* BaAg3Al2 in P6/mmm: r²SCAN magnetic moment per atom 0.00 Bohr magnetons per atom
* LaB3O6 in R3: HSE theoretical bandgap energy 7.22 eV
* orthorhombic rhenium dioxide: GGA-PBEsol mass per unit volume 11.73 g/cm3, DOS at EF 0.31 per eV per atom [experimental value: density 11.4 g/cm³ (orthorhombic, high-temperature form)]
* GeMnSr in P4/nmm, tetragonal: r²SCAN maximum on-site magnetic moment 4.03 μ_B, saturation magnetic polarisation Js 0.00 T, energy advantage of parallel spin alignment over the best alternative arrangement -280 meV per magnetic atom [experimental value: ordered moment 3.29 μB (for Mn, at a low temperature, by neutron diffraction)]
* LiScTl in P-6m2, hexagonal: r²SCAN magnetic moment per atom 0.10 Bohr magnetons per atom
* CsTl2PbCl5 in Cc, no spin: GGA-PBE theoretical bandgap energy 3.27 eV
* KMnCl₃ (potassium manganese chloride) in Pnma, orthorhombic: GGA-PBE V/N 25.0 Å³ per atom
* CsCl-type AgGd: r²SCAN mass per unit volume 8.99 g/cm3, E_compound − E_competing phases -40 meV/atom, cohesive energy Ec 3.71 eV atom⁻¹, DOS at EF 0.57 per eV per atom
* OsPt₂Ti in P4/mmm, tetragonal: r²SCAN bulk modulus B0 289 GPa
* NaNbTe₂ in P6₃/mmc, hexagonal: r²SCAN enthalpy of formation -0.76 eV atom⁻¹
* ordered Na₀.₂₅Li₀.₇₅Cl in Pm-3m, cubic: r2SCAN0 enthalpy of formation -2.08 eV atom⁻¹
* Ba₂KS₄Sc in Cmmm, orthorhombic, start: HSE06: GW (G₀W₀@HSE06) theoretical bandgap energy 3.74 eV